Computed values

Q: What does PET-OMAD-S+D3(BJ) (machine-learned potential) give for K4HgSb2 [R-3m] (remark: without LO-TO splitting)?
A: The highest optical phonon frequency at Γ is 199 cm^-1.

In the lab, unstrained ZnSe (zinc blende, F-43m) shows a highest zone-centre phonon of 205 cm⁻¹ (powder, 300 K, Raman scattering).
Task: estimate the PBEsol result for zinc selenide (ZnSe) [No. 225] (+2% (001) biaxial strain) (remark: without LO-TO splitting).
Answer: highest optical phonon frequency at Γ 119 cm^-1

Q: What does HSE06 give for CdPb₃S₂Se₂ [No. 160] (remark: without LO-TO splitting)?
A: The highest optical phonon frequency at Γ is 235 cm^-1.

Q: What does MACE-MPA-0+D3(BJ) (machine-learned potential) give for BiAuOSe [No. 129] (remark: without LO-TO splitting)?
A: The highest optical phonon frequency at Γ is 388 cm^-1.

Task: estimate the PET-OMAD-S (machine-learned potential) result for Al₃GaN₃As [No. 156] (remark: without LO-TO splitting).
Answer: highest optical phonon frequency at Γ 699 cm^-1

Task: estimate the PBEsol result for HfAu4Al3 [P4/mmm] (remark: without LO-TO splitting).
Answer: highest optical phonon frequency at Γ 266 cm^-1

Q: What does SevenNet-l3i5 (machine-learned potential) give for Ni₃W [No. 194] (remark: without LO-TO splitting)?
A: The highest optical phonon frequency at Γ is 246 cm^-1.

Q: What does HSE06 give for TaCr2 [Fd-3m] (-2% uniaxial strain along [111]) (remark: without LO-TO splitting)?
A: The highest optical phonon frequency at Γ is 423 cm^-1.

Task: estimate the r²SCAN result for barium platinate (BaPtO₃) [No. 63] (remark: without LO-TO splitting).
Answer: highest optical phonon frequency at Γ 586 cm^-1

Q: What does HSE06 give for Nb₂Li₂Se₃O [No. 156] (remark: without LO-TO splitting)?
A: The highest optical phonon frequency at Γ is 502 cm^-1.

Task: estimate the r²SCAN result for CsLiI2 [P4/nmm] (+3% uniaxial strain along [001]) (remark: without LO-TO splitting).
Answer: highest optical phonon frequency at Γ 305 cm^-1

Task: estimate the optB88-vdW result for IrNbTaV [No. 216] (remark: without LO-TO splitting).
Answer: highest optical phonon frequency at Γ 225 cm^-1

Task: estimate the LDA result for LiNbOsSi [F-43m] (remark: without LO-TO splitting).
Answer: highest optical phonon frequency at Γ 467 cm^-1

In the lab, unstrained ZrC (Fm-3m) shows a zone-centre TO phonon of 13 THz (zone-centre optical mode, TO and LO not distinguished).
Q: What does PBEsol give for rock-salt zirconium carbide (+3% (110) biaxial strain) (remark: without LO-TO splitting)?
A: The highest optical phonon frequency at Γ is 438 cm^-1.

Q: What does PBEsol give for AgHTe [No. 11] (remark: without LO-TO splitting)?
A: The highest optical phonon frequency at Γ is 1535 cm^-1.

Experiment gives Si0.5Ge0.5 (diamond-type random alloy, Fd-3m) a highest zone-centre phonon of 490 cm⁻¹ (film, 300 K, Raman scattering).
Q: What does PET-OMat-S (machine-learned potential) give for wurtzite Si₀.₅Ge₀.₅ [No. 186] (+2.4% shear deformation between [11-20] and [0001]) (remark: without LO-TO splitting)?
A: The highest optical phonon frequency at Γ is 398 cm^-1.

Measurements on unstrained SrMoO4 (I41/a) find a highest zone-centre phonon of 887 cm⁻¹ (powder, Raman).
Task: estimate the r²SCAN result for scheelite-type strontium molybdate ((001)-plane biaxial strain: +1.5%, cell clamped out of plane) (remark: without LO-TO splitting).
Answer: highest optical phonon frequency at Γ 894 cm^-1

Q: What does PBEsol give for RuLuNaH₆ [No. 216] (+6.75% shear deformation between [110] and [001]) (remark: without LO-TO splitting)?
A: The highest optical phonon frequency at Γ is 1868 cm^-1.

Task: estimate the PET-OMAD-S (machine-learned potential) result for Zn₄BeSe₄Te [No. 8] (remark: without LO-TO splitting).
Answer: highest optical phonon frequency at Γ 467 cm^-1

Q: What does r²SCAN give for AlB₂N₂P [No. 119] (pressurized to 10 GPa) (remark: without LO-TO splitting)?
A: The highest optical phonon frequency at Γ is 993 cm^-1.

Task: estimate the PET-OMat-S (machine-learned potential) result for CoMn₂Ge [No. 216] (-1% (001) biaxial strain) (remark: without LO-TO splitting).
Answer: highest optical phonon frequency at Γ 263 cm^-1

Q: What does r²SCAN give for LaBaNO [No. 160] (remark: without LO-TO splitting)?
A: The highest optical phonon frequency at Γ is 451 cm^-1.

Q: What does PBEsol give for ordered Ba₀.₅Ca₀.₅Mg [No. 123] (remark: without LO-TO splitting)?
A: The highest optical phonon frequency at Γ is 182 cm^-1.

Task: estimate the LDA result for gold(I) bromide (AuBr) [No. 12] (lattice parameters set to AuI values) (remark: without LO-TO splitting).
Answer: highest optical phonon frequency at Γ 225 cm^-1